{"compound": "α-mercuric iodide", "experiment": "band gap = 2.1 eV (red tetragonal, 300 K)", "method": "LDA (VWN)", "calculated direct gap E_g,dir [eV]": 0.951}
{"compound": "Ga₃InP₄", "space_group": "P3m1", "method": "HSE06@PBE", "calculated direct gap E_g,dir [eV]": 1.548}
{"compound": "aluminum antimonide (AlSb)", "space_group": "F4̄3m", "experiment": "smallest direct gap = 2.22 eV", "method": "PBEsol+D3", "calculated direct gap E_g,dir [eV]": 1.258}
{"compound": "Cd₂SeTe", "space_group": "P3m1", "method": "HSEsol", "calculated direct gap E_g,dir [eV]": 0.905}
{"compound": "gamma-indium monoselenide", "experiment": "smallest direct gap = 1.35 eV (rhombohedral)", "method": "HSE06@PBE", "calculated direct gap E_g,dir [eV]": 1.001}
{"compound": "Ga2AlAs2Sb", "space_group": "Cm", "system": "(010) surface, 8.4 Å film", "method": "r2SCAN", "calculated direct gap E_g,dir [eV]": 1.356}
{"compound": "SnGe", "space_group": "F-43m", "system": "(110) surface, 6.6 Å film, hydrogen-capped", "method": "PBE", "calculated direct gap E_g,dir [eV]": 0.987}
{"compound": "AlGaN₂", "space_group": "R3m", "system": "(112̄0) face, 4.7 Å thick film", "method": "HSE06", "calculated direct gap E_g,dir [eV]": 2.594}
{"compound": "As₄S₃Se₃", "space_group": "Cm", "system": "2D sheet, 1-layer slab", "method": "PBE+D3(BJ)", "calculated direct gap E_g,dir [eV]": 1.122}
{"compound": "TaRhO₄", "space_group": "I4₁md", "system": "(110) face, 4.7 Å thick film", "method": "LDA", "calculated direct gap E_g,dir [eV]": 0.910}
{"compound": "MgSiSb2", "space_group": "Pna21", "system": "(010) surface, 13.5 Å film", "method": "HSE06@PBE", "calculated direct gap E_g,dir [eV]": 1.531}
{"compound": "tin carbide (SnC)", "space_group": "P6₃mc", "system": "(101̄0) face, 12.3 Å thick hydrogen-passivated film", "method": "HSEsol", "calculated direct gap E_g,dir [eV]": 2.483}